AM05 gives a neutral Ge interstitial in PbSi2Ge3 (P3m1) (24-atom cell) a near-Fermi-level density of states (DOS, window half-width ≈ 0.4 eV) of 0.217 states/eV per atom.
rev-vdW-DF2 gives a two-dimensional (2D) nanosheet of monoclinic MoTe₂ (P2₁/m) (1 layer thick) a near-Fermi-level density of states (DOS, window half-width ≈ 0.2 eV) of 0.261 states/eV per atom.
PET-OMat-S (machine-learned potential) predicts that tetragonal Cs₂PbCdBr₅Cl (P4/mmm) has a formation energy of -1.4 eV per atom.
PET-OMAD-S (machine-learned potential) predicts that orthorhombic Ag₂MgZn₃ (Cmcm) has an atomic volume of 16 Å^3/atom.
RPBE+D3 gives a neutral nitrogen-site vacancy (site 1 of 8) in monoclinic GeSi₅N₈ (Pm) (28-atom supercell) a net μ_spin per cell of 1 Bohr magnetons and a largest single-site spin moment (m_max) of 0.216 Bohr magnetons.
SevenNet-l3i5 (machine-learned potential) predicts that BaSr2HfTi2O9 (P-3m1) has a K0 of 162 GPa.
SevenNet-l3i5 (machine-learned potential) predicts that Si substituting for As in rock-salt AlAs (Fm-3m) (1 in 27) has a ΔE_sub of 1.2 eV.
DFT (PBE) gives TiTaSi4 (Amm2) an atomic volume of 15 Å^3/atom.
DFT (PBEsol) gives the (112̄0) rhombohedral SnSiGe₂ surface (R3m) (hydrogen-terminated film, 8.2 Å thick) an E_vac − E_VBM of 4.5 eV.
DFT (PBE) predicts that orthorhombic FeCoP (Pnma) has a near-Fermi-level density of states (DOS, window half-width ≈ 0.4 eV) of 0.622 states/eV per atom, a spin polarization near EF of -44.70 % and a largest single-site spin moment (m_max) of 1.675 Bohr magnetons.
DFT (PBE) predicts that iron at the iridium position in rhombohedral IrCuAl₄ (R3̄m) (site fraction 1/4) has a near-Fermi-level density of states (DOS, window half-width ≈ 0.4 eV) of 0.412 states/eV per atom.
HSE06@PBE predicts that trigonal MgZn₃O₄ (P3m1) has a theoretical widest band gap in the vicinity of the Fermi level of 3.018 eV and a theoretical E_LUMO − E_HOMO of 3.018 eV. In the lab, Mg0.25Zn0.75O (alloy, wurtzite, P63mc) shows a band gap of 3.8 eV (film, 300 K, optical absorption).
DFT (PBEsol) predicts that Ba2GeSe2S2 (P21/m) has an atomic volume of 28 Å^3/atom.
DFT (PBE) gives orthorhombic Re₂MoO₉ (Cmmm) a near-Fermi-level density of states (DOS, window half-width ≈ 0.4 eV) of 0.300 states/eV per atom.
DFT (r2SCAN) gives the (100) tetragonal Hf₄N₃ surface (I4/mmm) (film 9.0 angstroms in thickness) a specific surface energy of 1.7 J/m².
DFT (PBEsol) predicts that rhombohedral Li₂TaNbO₆ (R3̄) has a mh* (harmonic average over directions) of 1.678 m₀, a GH of 99.37 GPa, a Young's modulus (Voigt–Reuss–Hill average) of 243.6 GPa, a C11 of 269.9 GPa and a C12 of 51.66 GPa.
DFT (PBEsol) predicts that the (010) orthorhombic Ni₂GaAs surface (Pmc2₁) (film 17.0 angstroms in thickness) has a WF of 4.6 eV.
DFT (PBE) predicts that a film, in (111) orientation, of Co (~14 Å thick, outermost Co replaced by Pt) has a total magnetic moment per atom of 1.3 μB per atom.
DFT (LDA) predicts that rhombohedral MgSnN₂ (R3m) has an a-axis length of 3.374 Å and a unit-cell parameter c of 16.64 Å.
DFT (PBE) gives monoclinic Li₂VAlO₄ (P2/m) a theoretical widest band gap in the vicinity of the Fermi level of 1.933 eV and a theoretical E_LUMO − E_HOMO of 0.000 eV.
PBE+D3(BJ) predicts that a neutral selenium-site vacancy (site 3 of 3) in trigonal Hf₂ZrSe₆ (P3̄m1) (36-atom supercell, elemental reference states) has a formation enthalpy of 3.8 eV.
HSE06@PBE predicts that a two-dimensional (2D) nanosheet of rhombohedral BiSbSeTe₂ (R3m) (1 layer thick) has a theoretical Eg of 1.1 eV.
DFT (r2SCAN) predicts that silver at the copper position (site 3 of 3) in η2-AlCu (C2/m) (site fraction 1/15) has a ΔE_sub of 0.8 eV.
MACE-MPA-0+D3(BJ) (machine-learned potential) predicts that a two-dimensional (2D) nanosheet of monoclinic HfZrS₄ (C2/m) (1 layer thick) has a cleavage energy Ecl of 0.4 J/m².